Simulation summary

In experiments on bulk BaBiO2Cl (Cmcm), the band gap is 3.71 eV (powder, UV-vis diffuse reflectance). According to LDA, BaBiO2Cl (1 0 0) [Cmcm] (8.7 Å thick film) has a calculated direct gap E_g,dir of 1.665 eV.

According to rev-vdW-DF2, an atomically thin sheet of Pb2Sn2Se5S (remark: doubtful) has a vacuum work function of 6.15 eV.

At the GGA-PBEsol level, a neutral Pt-on-Si antisite in PtPdSi [I-4m2] (under +3% of biaxial strain in the (001) plane, 24-atom cell) shows an electronic density of states near the Fermi level (within about 0.4 eV) of 0.427 states/eV per atom.

According to GGA-PBEsol, V(Hg) (q = 0) in CsCl-type LiHg [Pm-3m] (32-atom supercell) has a mean outward NN displacement Δr around the defect of -0.075 Å and a maximum displacement of a host atom from its unrelaxed position of 0.080 Å.

At the GGA-PBEsol level, a neutral P vacancy in Ga2NP [R3m] (28-atom cell) shows a mean outward NN displacement Δr around the defect of -0.218 Å and a maximum displacement of a host atom from its unrelaxed position of 0.395 Å.

According to GGA-PBE, NiNb2S5 [Cmcm] (remark: doubtful: it includes the strain energy of another functional's geometry) has an E_form of -0.96 eV/atom.

At the RPBE level, P(O) (next to 1 Ge, 1 Si and 1 Ti) in SnGeTiSiO8 [Imm2] (1 of 24 replaced) shows a total magnetization of the cell of 1 μB and a highest spin magnetic moment among all atomic sites of 0.717 μB.

According to MS2, Si(Sc) in a sheet of ScTeCl (in-plane strain ε_xx = ε_yy = +1%, 14.3% Si) (remark: doubtful) has an electron affinity χ of 3.89 eV.

According to r²SCAN, Zn5SeTe4 (11-20) [R3m] (4.2 Å thick film) has an electron affinity χ of 2.83 eV.

According to GGA-PBE, the (11-20) surface of Ga2PSb [P3m1] (8.3 Å film) has a surface energy per unit area of 0.34 J m-2.

According to GGA-PBEsol, V(Si) (q = 0) (next to 3 Mo, 5 Si and 2 W) in MoWSi4 [Cmmm] (36-atom supercell) has an electronic density of states near the Fermi level (within about 0.4 eV) of 0.306 states/eV per atom.

According to GGA-PBE, ScInN2 [P4/mmm] has a calculated largest gap near E_F of 0.621 eV and a calculated occupied-unoccupied gap of 0.621 eV.